DFT results

crystal	symmetry	system	method	remark	result	experiment
indium monoiodide (InI)	Cmcm	-	r2SCAN+rVV10	-	calculated least direct gap 1.40 eV	-
LiCd3	Pm-3m	-	r2SCAN meta-GGA	-	ratio of the second-greatest to the greatest of the three principal plasma energies 1; share of sunlight that a flat surface absorbs 12 %; transmittance of daylight through a film 10 nm thick 24 %; plasmonic quality −ε1/ε2 at 633 nm 2.49; reflectance at 633 nm 86 %; contrast of the reflectance between polarisations at 633 nm 0 points	-
Ta8WRe3Au12	P4/mmm	-	r2SCAN, with independent particles	-	film's extinction coefficient k at 365 nm 2.88; film's refractive index n at 365 nm 3.53	-
SmSbOSe2	Pnma	-	HSE06+D3	4f moments left out	magnetic moment 0.00 μB/atom	-
MgSn2O5	Cmcm	-	Boltzmann equation in r2SCAN	-	share of the lattice thermal conductivity that is tunnelling between modes at 300 K by the Boltzmann equation in r2SCAN 3.12 %; ratio of the best direction's lattice thermal conductivity to the worst's at 300 K by the Boltzmann equation in r2SCAN 1.20; lattice thermal conductivity in its worst direction at 300 K by the Boltzmann equation in r2SCAN 9.99 W/(m K); mean width of the phonons, as a share of their frequency, at 300 K by the Boltzmann equation in r2SCAN 2.29 %; mean lattice thermal conductivity in r2SCAN at 300 K 11.17 W/(m K)	-
FeGa2N3	Cmc21	gap: G0W0, wavelength: 193, period: 100, width: 30, height: 150	r2SCAN with the gap of VASP's G₀W₀@r2SCAN, with independent particles	-	film's refractive index n at 193 nm 2.09; film's extinction coefficient k at 193 nm 0.97	-
TlPbTa3TeO10F2	P212121	temperature: 300	DFT (PBEsol)	-	lattice thermal conductivity along c at 300 K by the Boltzmann equation in PBEsol 0.77 W/(m K)	-
AcZrNbO6	P-31c	gap: HSE06, wavelength: 589, thickness: 500	r2SCAN with independent particles and HSE06's gap, at long wavelengths	-	long-wave refractive index by independent particles 2.01; long-wave birefringence by independent particles 0.073	-
Na4Ga3Ti3O12I	P-43n	-	DD-r2SCANH with spin-orbit coupling	-	calculated band gap 6.45 eV	-
(112)-oriented BaBiFeTiO6 surface	Pmc21	-	r2SCAN+U	-	surface energy 1.12 J/m2	-
(10-10)-oriented Zr4WGe3 surface	P-31m	-	r2SCAN meta-GGA	-	surface energy 2.04 J/m2	-
V2Mn5Co2Al3	Immm	-	r2SCAN meta-GGA	-	largest atomic moment 3.52 μB; magnetisation 0.13 T; size of the spin polarisation at Fermi level 54 %	-
Hg2GeTe4	I-4	temperature: 600, bands: hse06, carriers: holes, doping: 19	strained cells' stresses (r2SCAN)	-	longitudinal modulus, as AMSET was given it 48 GPa	-
HgGeS	P21/m	-	G₀W₀@r2SCAN, with spin-orbit coupling where it matters, averaged at 300 K, over all directions	-	mean electron mass by G0W0 0.20 mₑ	-
InGa3S4	P21/m	-	r2SCAN+rVV10	-	bulk modulus 32 GPa	-
Tl4HgNb2O8	C2/m	-	HSE06 hybrid DFT	-	formation energy -1.57 eV/atom	-
Si16BC14N	Pmm2	temperature: 300, grain: 20	Boltzmann equation in r2SCAN	-	mean lattice thermal conductivity at 300 K by the Boltzmann equation in r2SCAN 264.52 W/(m K); lattice thermal conductivity in its worst direction at 300 K by the Boltzmann equation in r2SCAN 240.61 W/(m K); ratio of the best direction's lattice thermal conductivity to the worst's at 300 K by the Boltzmann equation in r2SCAN 1.15; mean lattice thermal conductivity in r2SCAN at 300 K in grains of 20 nm 26.7 W/(m K)	-
SrTi2SnO6	Amm2	-	r2SCAN meta-GGA	-	magnetic moment 0.00 μB/atom	-
thallium arsenic selenide (Tl3AsSe3)	R3m	(10-11) facet	r2SCAN+rVV10	-	surface energy 0.26 J/m2	-
SnGe2N2	Cmc21	-	HSE06 hybrid DFT	-	calculated least direct gap 1.86 eV	-
CaFe2O4-type NaAlGeO4	-	-	HSE06 hybrid DFT	-	calculated band gap 5.13 eV	-
Ca4ZnSi7	P3m1	-	r2SCAN meta-GGA	-	density 2.76 g/cm³; energy above competing phases 36 meV/atom; cohesive energy 3.97 eV/atom; states at Fermi level 0.14 per eV per atom	-
TiSnO4	Pc	-	r2SCAN meta-GGA	-	magnetic moment 0.00 μB/atom	-
Au5Si3	C2/m	-	r2SCAN meta-GGA	-	spin polarisation of the current, negative for the minority spin 0.00 %; lowest plasma frequency of any direction 2.84 eV; highest plasma frequency of any direction 4.19 eV; resistivity times mean free path 25.1 10⁻¹⁶ Ω m²; resistivity times mean free path, along the best axis 18.6 10⁻¹⁶ Ω m²; resistivity times mean free path, along the worst axis 34.8 10⁻¹⁶ Ω m²	-
Tl2SiTe3	P21/c	-	r2SCAN+rVV10	-	calculated band gap 0.80 eV	-
MgInGaSnP4	I-4	bands: hse06, direction: fastest, kelvin: 300, field: 100, length: 50, height: 0.49	ensemble Monte Carlo (on r2SCAN's valleys corrected by HSE06, with an input set by hand)	with an input chosen by hand	mean velocity of electrons over their first 50 nm at 100 kV/cm 3.65 10⁷ cm/s; electron mobility along the field by Monte Carlo 2400 cm²/(V s)	-
AgMg2InS4	Cm	-	TASK	-	calculated excess of the least direct gap over the band gap in TASK 0.03 eV	-
Sc3Al4Se	P4/mmm	spin-orbit: if heavy	r2SCAN meta-GGA	-	phonon-limited resistivity at 300 K along the best direction 19.80 μΩ cm; ratio of the highest to the lowest resistivity by direction 1.23; phonon-limited resistivity at 77 K by Ziman's formula in r2SCAN, with any correction for spin-orbit coupling 2.40 μΩ cm; rise of the phonon-limited resistivity with temperature at 300 K in r2SCAN, with any correction for spin-orbit coupling 0.388 % per K; Drude lifetime of the electrons at 300 K in r2SCAN, with any correction for spin-orbit coupling 18.7 fs; plasma energy in r2SCAN, with any correction for spin-orbit coupling 3.52 eV	-
VO(AsO4)	P4/n	-	r2SCAN+U	-	volume 12.0 Å³/atom	VO(AsO4) (P21/c): volume 11.92 Å³/atom (298 K, diffraction)
Th2S3-type dititanium trioxide	-	-	a learned potential, quasi-harmonic to first order, on a structure that the potential relaxed and DFT didn't	-	thermal expansion along c at 300 K by a learned potential 5.1 10⁻⁶/K	Ti2O3 (R-3c): linear thermal expansion coefficient 26 10⁻⁶/K (along c, 283 to 333 K)
SrBr2·6H2O	P321	-	r2SCAN+rVV10	-	volume 11.1 Å³/atom	volume 11.54 Å³/atom (291 K, diffraction)
anhydrous magnesium chloride (MgCl2)	Fd-3m	-	PBE0	-	calculated least direct gap 7.67 eV; density 2.27 g/cm³; energy above competing phases 6 meV/atom	MgCl2 (R-3m): band gap 9.2 eV, density 2.4 g/cm³